First-principles data

crystal	symmetry	system	functional	remark	calculated band gap [eV]	experimental value
tetragonal BiKFr2H2F4	I4/mmm, No. 139	-	r²SCANh	-	3.23	-
half-Heusler MgPtSb	F-43m	-	HSE12s	-	0.00	-
tetragonal SnCu2Au2Sb	I4mm, No. 107	+2% isotropic strain within the (001) plane	hybrid DFT (HSE06)	-	0.00	-
rhombohedral GaSb3Se4Te2	R3m, No. 160	-	rev-vdW-DF2	-	0.00	-
trigonal Zn3Li2	P-3m1, No. 164	-	hybrid DFT (HSE06)	-	0.00	-
triclinic Bi3AgS6	P-1, No. 2	+0.8% [010] uniaxial strain	hybrid DFT (HSE06)	-	0.00	-
ScIn2GaN4	Pmm2	-	DFT-PBEsol	doubtful: the gap is so narrow that the bands may be crossed or inverted	0.10	-
cubic Ni2GeO4	Fd-3m, No. 227	-1% isotropic strain within the (001) plane	r²SCAN+rVV10	-	2.20	-
rhombohedral ZrMgN2	R-3m, No. 166	+2% isotropic strain within the (0001) plane	GW (G0W0@r²SCAN)	-	1.91	-
rhombohedral Al4In3P4As3	R3m, No. 160	-	HSE12s	-	1.29	-
tetragonal GaInAu2Te4	I-42m, No. 121	-	DFT (r2SCAN)	-	0.00	-
beta-Ga2O3	-	-1.5% isotropic strain within the (010) plane	DFT-PBEsol	-	2.35	unstrained Ga2O3 (monoclinic, C2/m): band gap 4.9 eV
YInSe2	R3m	-	HISS	-	1.35	-
orthorhombic Zn2MgSe3	Cmc2_1, No. 36	keeping the MgZn2S3 lattice	hybrid DFT (HSE06)	-	3.62	-
Al4GeHfO10	Amm2	at 5 GPa	PBEsol0+SOC	-	6.92	-
orthorhombic B3N2P	Imm2, No. 44	(100) plane strained biaxially by +3.6%, remaining dimensions unchanged	GW (G0W0@HSE06)	-	1.76	-
tetragonal Li2AgPS4	I-42m, No. 121	-	hybrid DFT (HSE06)	-	3.29	-
rhombohedral CaSrRbO6I	R3, No. 146	at 2.5 GPa	PBEsol+D3(BJ)	-	2.85	-
trigonal Ti2CN	P3m1, No. 156	-	hybrid DFT (HSE06)	-	0.00	-
Hf2InB2	Cmmm	on the lattice of Ti2InB2	hybrid DFT (HSE06)	-	0.00	-
In2S3	R-3c	-0.5% biaxial strain in the (10-10) plane	DD-r²SCANH	-	1.82	unstrained In2S3 (I41/amd): band gap 2.1 eV
tetragonal PtS	P4_2/m, No. 84	+1.5% isotropic strain within the (001) plane	hybrid DFT (HSE06)	-	1.20	unstrained PtS (tetragonal, B17, P42/mmc): optical gap 0.8 eV (polycrystal)
YPdZnGe2	I-4m2	-	r²SCAN+SOC	-	0.00	-
hexagonal Zn3AgY3Si2	P-62m, No. 189	-	r²SCAN+rVV10	-	0.00	-
tetragonal BeBa3N2O	P4/mmm, No. 123	-	hybrid DFT (HSE06)	-	1.40	-
cubic Cu2ZrY	Fm-3m, No. 225	-	hybrid DFT (HSE06)	-	0.00	-
CaCdZn2S4	Amm2	+0.75% uniaxial strain along [100]	hybrid DFT (HSE06)	-	2.81	-
tetragonal Ga2ZrGe	I4/mmm, No. 139	-	HSEsol	-	0.00	-
orthorhombic TiAgCuFr2Te4	C222, No. 21	-	hybrid DFT (HSE06)	-	1.73	-
delafossite PdCoO2	R-3m	-0.8% biaxial strain in the (10-10) plane	hybrid DFT (HSE06)	-	0.00	unstrained PdCoO2 (delafossite, R-3m): band gap 0 eV (metallic, no gap)
hexagonal AuCaP	P6_3/mmc, No. 194	-	revTPSS	-	0.00	-
LaRhAs	I41md	-2.25% biaxial strain in the (001) plane	SOGGA	-	0.00	-